- WGeSi (space group I4mm): DFT-PBEsol lattice constant a 3.256 Å, lattice constant c 8.016 Å, density 11.12 g/cm³, mean distance to the nearest neighbour 2.631 Å, shortest distance between two atoms 2.630 Å
- zincblende boron monophosphide (space group F-43m), (110) surface plane, 16.0 Å film: AM05 theoretical band gap 0.30 eV [experiment: bulk BP (zinc blende, F-43m): band gap = 2.0 eV]
- PbSnSSe (space group R3m), (11-20) surface plane, 8.4 Å film: DFT-PBEsol theoretical band gap 0.89 eV
- PbGeO2 (space group Pc), free-standing 2D crystal, 1 layer: HSE06@PBE electron affinity 2.06 eV
- tetragonal plumbous oxide, free-standing 2D crystal, 3 layers: rev-vdW-DF2 electron affinity 2.71 eV
- SnS2 (stannic sulfide) (space group Fd-3m), (001) surface plane, 5.3 Å film: HSE06@PBE ionization potential 6.65 eV [experiment: SnS2 (2H polytype, hexagonal layered, P-3m1): ionisation energy = 6.44 eV (single crystal, (001) face, 300 K, XPS valence band and secondary electron cut-off)]
- LiGaO2 (lithium metagallate) (space group I41/amd), (001) surface plane, 8.5 Å film: DFT-PBEsol surface energy 1.15 J/m2
- MgAl2O4 (magnesium aluminium oxide) (space group Imma), Si on the Al site (SiAl) (6-fold site), 1 in 8: DFT-PBE lattice constant a 5.775 Å, lattice constant b 5.760 Å, lattice constant c 8.131 Å, mean distance from the doped site to its 6 nearest neighbours 1.862 Å, change in volume per atom 0.962 %